Simulation summary

PBEsol gives Mn3NiP4 (Pm) a volume of 11.2 Å³/atom. PBEsol predicts that Pb₃Hg₃SeTe₂S₃ (Cm) has a volume of 29.5 Å³/atom. Experiment gives CdO (Fm-3m) a volume of 12.94 Å³/atom (diffraction). r2SCAN predicts that wurtzite CdO (P6₃mc) has a volume of 16.5 Å³/atom. N12 gives ZrTa2AlC4 (P1) a volume of 10.8 Å³/atom. r²SCAN+rVV10 gives clinopyroxene NaFeGe₂O₆ (remark: not the ground state) a volume of 11.6 Å³/atom. PET-MAD-S 1.6 (machine-learned potential) gives Si3CN4 (Pm) a volume of 10.6 Å³/atom. PET-MAD-S 1.6 (machine-learned potential) gives CaAg4P2 (P42/mnm) a volume of 18.8 Å³/atom. PBEsol predicts that LiRaAgAs2 (I-4m2) has a volume of 22.8 Å³/atom.